Calculated properties

1. GeSb2Se4 (I-4m2), at 4 GPa: TASK computed energy gap 0.00 eV
2. β-bismuth monoiodide (C2/m), +2.25% [100] uniaxial strain: HSE06@PBE computed energy gap 1.10 eV; vs experimental value: BiI (C2/m): band gap 0.14 eV (ARPES on cleaved)
3. IrCo3GeSi3 (Pm), on the lattice of IrPt3GeSi3: optB88-vdW computed energy gap 0.00 eV
4. SnZrSr2O6 (P4/mmm): revPBE computed energy gap 2.82 eV
5. ordered In0.5Ga0.5As0.5Sb0.5 (Pmm2), biaxially strained by +2.4% in the (100) plane, cell otherwise fixed: PBEsol computed energy gap 0.00 eV
6. ordered Cd0.5Hg0.5Br2, 2D form, ΔL/L0 = +3.2% along the in-plane direction orthogonal to a shortest lattice vector, other dimensions clamped: HSE06@PBE computed energy gap 3.16 eV
7. 1T-niobium diselenide (P-3m1), biaxially strained by -1.5% in the (0001) plane: PBE+D3(BJ) computed energy gap 0.00 eV; vs experimental value: unstrained NbSe2 (trigonal prismatic polymorph): band gap 0 eV (a metal, no gap)
8. Pt3Cu3Al2 (R-3m): PBE computed energy gap 0.00 eV
9. Sb2TiAlO6 (Pmm2): revTPSS computed energy gap 0.00 eV
10. NiFe2Mn (C2/m), biaxially strained by +1% in the (001) plane: PBEsol (remark: doubtful) computed energy gap 0.00 eV
11. InSc2YN4 (I-4m2), biaxially strained by +0.75% in the (001) plane: PBEsol computed energy gap 0.67 eV
12. ordered Mg0.5Cd0.5Se (P63mc): HSE06@PBE computed energy gap 2.07 eV
13. ordered Mg0.5Zn0.5O (P3m1), at p = 10 GPa: PBE computed energy gap 2.03 eV; vs experimental value: Mg0.5Zn0.5O (alloy, P63mc): band gap 4.5 eV (film)
14. SnSi3 (R3m), +0.75% biaxial strain in the (0001) plane: PBEsol computed energy gap 0.00 eV
15. Ag2KPS4 (I-42m), at p = 2 GPa: PBEsol+D3 computed energy gap 0.95 eV; vs experimental value: Ag2KPS4 (I-42m) at ambient pressure: band gap 2.92 eV (powder, optical absorption edge)
16. ordered Cs0.5K0.5Cl (R-3m), biaxially strained by -0.5% in the (0001) plane: MS2 computed energy gap 5.60 eV
17. tantalum(V) oxide (Ta2O5) (Cmmm), -2% [010] uniaxial strain: PBE computed energy gap 2.09 eV; vs experimental value: unstrained Ta2O5 (phase not stated): band gap 4.0 eV
18. defect chalcopyrite cadmium gallium selenide, biaxially strained by -1% in the (110) plane: r2SCAN computed energy gap 1.92 eV; vs experimental value: unstrained CdGa2Se4 (I-4): band gap 2.43 eV
19. ordered Ga0.5Al0.5N (Pmn21), biaxially strained by -1.5% in the (100) plane: PBE0@PBE computed energy gap 5.15 eV
20. ordered PbHf0.5Ti0.5O3 (P4mm): PBE computed energy gap 2.47 eV
21. rubidium lanthanum tantalate (RbLaTa2O7) (P4/mmm): HSE06@PBE computed energy gap 4.11 eV; vs experimental value: band gap 3.88 eV (powder, diffuse reflectance)
22. AuPd6Al (P4/mmm): rVV10 computed energy gap 0.00 eV
23. lithium metathioborate (LiBS2) (R3m), at p = 8 GPa: GW (G0W0@PBE) computed energy gap 1.89 eV
24. rutile titania (P42/mnm): revPBE computed energy gap 1.90 eV; vs experimental value: band gap 2.98 eV (powder, diffuse reflectance)